Computed values

Formula; Space group; Case; Theory; Remark; Average electron effective mass [m_e]; measured
orthorhombic GaVO₄; Cmmm; -; DFT (PBE); -; 0.73; -
orthorhombic SrTiO₃; Amm2; -; GLLB-SC; -; 0.79; SrTiO3 (Pm-3m): electron mass 1.5 mₑ (a cyclotron mass, at a low temperature, by quantum oscillations, on electron-doped single crystals)
Cd6SeSTe4; P3; +1.2% uniaxial strain along [1-100]; DFT (LDA); doubtful: the gap is so narrow that the bands may be inverted; 0.05; -
monoclinic YScTa₂O₈; P2; +1.6% biaxial strain in the (001) plane; GLLB-SC; doubtful; 2.35; -
monoclinic ordered Sn₀.₅Si₀.₅O₂; P2; +2.4% biaxial strain in the (010) plane; DFT (PBEsol); -; 0.47; -
monoclinic HfCl₄; P2/c; -0.5% uniaxial strain along [001]; DFT (LDA); doubtful: the differences between the cells may be largely numerical noise or rounding; 2.47; -
monoclinic HfZr₂TiO₈; Cm; at 12 GPa; GLLB-SC; -; 1.26; -
TiO2-II; Pbcn; -1% uniaxial strain along [010]; GFN1-xTB (tight binding); doubtful; 3.79; unstrained TiO2 (anatase, I41/amd): electron mass 1 m_e (smallest effective mass, slightly oxygen-deficient)
trigonal ScSnGeSbSe₅; P3m1; -2% biaxial strain in the (0001) plane; DFT (r2SCAN); -; 0.64; -
monoclinic YScAl₄N₆; Cm; -0.75% biaxial strain in the (001) plane; SCAN; -; 0.46; -
orthorhombic CdZnSSe; Pmm2; +3.6% uniaxial strain along [010]; DFT (PBE); -; 0.11; -
monoclinic ordered Si₀.₅Ge₀.₅O₂; P2₁/c; +1.5% biaxial strain in the (001) plane; DFT (PBE); -; 0.32; -
rhombohedral LaBi₂AlO₆; R3; -; DFT (PBE); -; 0.83; -
PbCdS2; P3m1; at 2 GPa; DFT (PBE); -; 0.40; -
trigonal BeCd₃S₂Se₂; P3m1; +0.5% biaxial strain in the (11-20) plane; GLLB-SC; -; 0.17; -
hexagonal ordered W₀.₅Mo₀.₅Te₂; P6̄m2; -; DFT (PBE); -; 0.47; -